Calculated properties

ordered AlAs0.25P0.75 (P-43m); PET-MAD-S 1.6+D3(BJ) (machine-learned potential); bulk modulus B_0 79 GPa
ordered Cd0.75Hg0.25Te (Pm-3m); DFT-PBEsol (remark: doubtful: it includes the strain energy of another functional's geometry); ΔE_mix vs. Fm-3m CdTe and Fm-3m HgTe -0.038 meV per atom
ordered Hf0.75Ti0.25C (Cmmm), Zr_Ti, 1 in 4; DFT-PBEsol; lattice parameter along the a axis 6.449 angstrom; b lattice parameter 9.123 angstrom; c 3.228 angstrom; mean dopant–neighbour distance over the 6 closest atoms 2.298 angstrom; atomic volume change ΔΩ/Ω_0 1.474 %
PbSnO2 (P4/nmm), sheet, 4 layers; PBE0@PBE; theoretical band gap 1.95 eV
ordered Sn0.5Si0.5O2 (C222_1), (110) face, 5.1 Å film; DFT-PBEsol; electron affinity (EA) 5.61 eV
FeNi (P4/nmm), (110) face, 5.3 Å film; DFT-PBE; average nearest-neighbor distance ⟨d_NN⟩ 2.468 angstrom; slab thickness d between the centres of the outermost atoms 3.539 angstrom; closest atom–atom distance 2.450 angstrom
CsCl-type cobalt aluminide, (110) face, 4.0 Å film; RPBE; theoretical band gap 0.00 eV [observed: bulk CoAl (Pm-3m): band gap 0 eV (metallic, no gap)]
Fe2TeSO8F2 (C2); DFT-PBEsol (remark: not the ground state; doubtful); average electron effective mass 2.94 m₀
zinc-blende beryllium telluride, (110) face, 6.0 Å film; DFT-PBE; theoretical band gap 1.11 eV [observed: bulk BeTe (F-43m): band gap 2.8 eV (indirect)]
NaSrPbLaTi4O12 (P-42m); DFT-PBE; theoretical density 5.766 g cm⁻³; average nearest-neighbor distance ⟨d_NN⟩ 2.096 angstrom; lattice parameter along the a axis 5.531 angstrom; c 7.910 angstrom; mean bond length at the Sr site for 12-fold coordination 2.817 angstrom; mean bond length at the Pb site for 12-fold coordination 2.790 angstrom
PdNiIn3 (P3m1); DFT (r2SCAN); N(E) within ~0.2 eV of E_F 0.283 states/eV per atom
ordered CrI0.5Cl2.5, 2D sheet; WC; net magnetic moment μ 0.75 Bohr magnetons per atom
ordered Hf0.5Ti0.5O2 (P2_12_12), Zr_Hf, 1 in 4; DFT (r2SCAN) (remark: doubtful: two programs disagree under PBEsol); substitution energy 0.48 eV
BC2N (P222_1), N_i^{0}, under -0.8% of biaxial strain in the (010) plane, 64-atom cell; DFT-PBEsol; maximum atomic displacement in the host lattice 0.603 angstrom
ZnAuTi2Hf2 (Cm); PET-OMat-S (machine-learned potential); V/N 18.5 Å3/atom
ordered GeS0.5Se0.5 (P2_1/m), 2D sheet, 2 layers; rVV10; IP 4.94 eV [observed: GeS0.5Se0.5 (alloy, Pnma): ionisation energy 5.6 eV (XPS)]
diyttrium carbide electride (R-3m), (11-20) face, 8.9 Å film; r²SCAN+rVV10 (remark: doubtful: it includes the strain energy of another functional's geometry); surface energy per unit area 1.57 J/m2
ordered Hf0.5Zr0.5O2 (P2_1/m), Va_Zr^{0}, 24-atom cell; DFT-PBEsol (remark: doubtful); net spin magnetization integrated over the cell 0.002 μ_B; max. atomic spin moment m_s 0.001 μ_B
rock-salt scandium phosphide; DFT-PBEsol; ω_max(Γ) of the simulation cell 332.4 cm⁻¹
CuNiTi (I4mm), Fe_Ni, 1 in 9; DFT (LDA); substitution energy 0.49 eV
AlMoGe (P3_212), Sb_Ge, 1 in 9; DFT-PBEsol; substitution energy 0.63 eV
platinum ditelluride (P-3m1), (10-10) face, 3.5 Å film; PBE+D3(BJ)-ATM; surface energy per unit area 0.55 J/m2
Sc2Ge2Se5 (P-3m1); DFT (LDA); theoretical band gap 0.75 eV
zinc silicon nitride (P3m1); DFT-PBE; minimum optical phonon frequency ω_min at the Γ point (imaginary modes negative) 164.9 cm⁻¹